With optPBE-vdW, we obtain for Zr3S3SeTe2 [No. 8] (+3% equibiaxial strain in (001)) a mean atomic volume of 28.6 A^3/atom.

In experiments on SrAg5 (P6/mmm), the volume is 21.47 Å³/atom (diffraction). Calculations on SrAg5 [No. 191] with HSE06 yield a mean atomic volume of 22.3 A^3/atom.

With AM05, we obtain for CsAgC2 [No. 131] a mean atomic volume of 30.9 A^3/atom.

Calculations on Cu2ZnGeTe4 [I-4] (+1% uniaxial strain along [100]) with HISS+SOC yield a mean atomic volume of 27.3 A^3/atom.

Calculations on BiScO2S [No. 99] with r²SCAN+D3(BJ) yield a mean atomic volume of 17.5 A^3/atom.

Calculations on ordered In0.75Al0.25P [No. 160] with optB88-vdW yield a mean atomic volume of 25.2 A^3/atom.

With r²SCAN, we obtain for ScZrRuRh [F-43m] a mean atomic volume of 16.9 A^3/atom.

Calculations on Ca2Pt3Zn [No. 166] with PET-OMAD-S (machine-learned potential) yield a mean atomic volume of 18.0 A^3/atom.